At the DFT-PBEsol level, MgCd2ZnTe4 (I-4) (+1% biaxial strain in the (001) plane) shows a hole mass (harmonic mean over directions) of 0.203 m_e.

At the DFT (LDA) level, YScSi (I4/mmm, no. 139) shows a volume of 21.3 Å³/atom.

According to PET-OMAD-S (machine-learned potential), chalcopyrite ZnGeSb2 (I-42d, no. 122) has a formation energy of 0.02 eV/atom.

At the SevenNet-l3i5 (machine-learned potential) level, B1 zirconium nitride shows a volume of 12.3 Å³/atom. As measured, it has a volume of 11.99 Å³/atom (diffraction).

According to DFT-PBEsol, ordered PbS0.5Se0.5 (P3m1, no. 156) has a hole mass (harmonic mean over directions) of 0.253 m_e, an elastic constant C11 of 54.60 GPa, an elastic constant C12 of 56.54 GPa, an elastic constant C13 of 10.41 GPa and an elastic constant C33 of 89.95 GPa.

According to DFT-PBEsol, Be4TeO7 (F-43m) (-0.5% biaxial strain in the (111) plane) has an energy relative to the unstrained cell of 0.713 meV/atom and a mean in-plane stress, positive in tension of -2.175 GPa.

At the DFT-PBE level, RuCS (Pmn2_1, no. 31) ((100) biaxial strain, ε∥ = -3.6%, ε⊥ = 0) shows a mean distance to the nearest neighbour of 1.817 Å, a shortest distance from S to its first shell of neighbours of 1.718 Å and a longest distance from S to its first shell of neighbours of 1.718 Å.

At the PBE+D3(BJ) level, ordered MoS0.5Se1.5 (P-6m2, no. 187) ((0001) biaxial strain, ε∥ = -1.5%, ε⊥ = 0) shows a mean distance to the nearest neighbour of 2.476 Å, a shortest distance from Mo to its first shell of neighbours of 2.401 Å and a longest distance from Mo to its first shell of neighbours of 2.519 Å.

According to DFT-PBE, chalcopyrite AgGaS2 (I-42d) has a volume of 22.4 Å³/atom. In the lab, it shows a volume of 21.30 Å³/atom (diffraction).

According to SevenNet-0 (machine-learned potential), cubic barium fluoride has a lowest optical phonon at the zone centre (negative if imaginary) of 167.9 cm⁻¹.

At the SevenNet-l3i5+D3(BJ) (machine-learned potential) level, ordered Sc0.25Al0.75N (P3m1, no. 156) shows a formation energy of -1.53 eV/atom.

At the PET-OMAD-S+D3(BJ) (machine-learned potential) level, InGa3Se2S2 (P3m1) (+2% uniaxial strain along [11-20], other dimensions held) shows an energy relative to the unstrained cell of 2.431 meV/atom and a uniaxial stress, positive in tension of 1.717 GPa.

According to DFT-PBE, Ge2Bi2STe4 (Cm, no. 8) has a volume of 32.3 Å³/atom.

According to DFT-PBEsol, LaRhSi3 (I4mm) has a lowest optical phonon at the zone centre (negative if imaginary) of 129.8 cm⁻¹.

At the DFT-PBE level, ordered PbSn2S0.5Se2.5 (Cm, no. 8) (under uniaxial strain of -1.5% in the [001] direction) shows a volume of 28.1 Å³/atom.

According to SevenNet-0 (machine-learned potential), ordered Hf0.5Zr0.25Ti0.25N (R3m, no. 160) has an elastic constant C44 of 137.6 GPa, a Poisson's ratio (Hill average) of 0.333, a longitudinal speed of sound in a polycrystal of 6.346 km/s, a transverse speed of sound in a polycrystal of 3.175 km/s and an elastic Debye temperature of 472.3 K.

According to DFT-PBEsol, Hf5SnN6 (C2/m, no. 12) ((010) biaxial strain, ε = +1.2%) has a longest distance from Hf to its first shell of neighbours of 2.334 Å and a strain normal to the (010) plane of -0.841 %.

According to PBE+D3(BJ), ordered Hf0.5Ti0.5Cl4 (P2, no. 3) (under uniaxial strain of +3% in the [001] direction) has a lowest optical phonon at the zone centre (negative if imaginary) of 35.13 cm⁻¹ and a mean electronic relative permittivity of 3.484.

At the DFT-PBEsol level, LaBiSc2O6 (R32, no. 155) (in the LaBiAl2O6 lattice) shows a mean distance to the nearest neighbour of 1.997 Å and a mean distance from the Sc site to its 6 nearest neighbours of 1.943 Å.

At the DFT-PBE level, HgCdZnTe3 (P3m1, no. 156) (remark: doubtful: the gap is so narrow that the bands may be crossed or inverted) shows a computed smallest direct gap of 0.034 eV.

According to DFT (LDA), γ-stannous fluoride ((001) biaxial strain, ε∥ = +2%, ε⊥ = 0) has a computed smallest direct gap of 3.696 eV.

At the DFT (LDA) level, La2FeCoSi2 (P-4m2) (-1.5% biaxial strain in the (100) plane, other dimensions held) shows a density of states within about 0.2 eV of the Fermi level of 0.498 states/eV per atom.

According to MACE-MPA-0 (machine-learned potential), La2Ni2Ga3Al (Amm2) (-3% biaxial strain in the (010) plane) has an energy relative to the unstrained cell of 19.23 meV/atom and a mean in-plane stress, positive in tension of -5.318 GPa.

According to MACE-MPA-0 (machine-learned potential), CaCrMoO6 (P312, no. 149) (remark: without LO-TO splitting) has a highest zone-center phonon of 680 cm-1.

At the DFT (LDA) level, SnHgSeTe (R3m) (remark: doubtful: it includes the strain energy of another functional's geometry) shows a formation energy of -0.09 eV/atom.

At the DFT (LDA) level, In2GeGa2Te5 (R3m, no. 160) ((0001) biaxial strain, ε = -1.5%) shows a computed band gap of 0.00 eV.

At the GFN1-xTB (tight binding) level, Ti4CN (I-4m2) (-2% uniaxial strain along [100]) shows an energy relative to the unstrained cell of 2.713 meV/atom and a uniaxial stress, positive in tension of -3.653 GPa.

According to DFT-PBE, ordered Ga0.4Al0.6As0.8Sb0.2 (R3m, no. 160) has a volume of 24.8 Å³/atom.

According to DFT-PBEsol, TiNbCuAl5 (P4/mmm) (+2% biaxial strain in the (001) plane) has a volume of 15.8 Å³/atom.

According to PBE+U, CuCrV2O8 (C2/m, no. 12) has a largest spin moment on one atom of 2.830 μB.

At the PBE+D4 level, Ga3PNSb (Imm2) shows a formation energy of -0.08 eV/atom.

At the DFT (LDA) level, cubic zirconia (Fm-3m, no. 225) shows a lattice constant a of 5.034 Å, a density of 6.417 g/cm³, a mean distance to the nearest neighbour of 2.180 Å and a shortest distance from Zr to another atom of 2.180 Å. Experiment gives it a = 5.07 Å (fluorite) and a density of 6.09 g/cm³ (cubic, theoretical (fully dense)).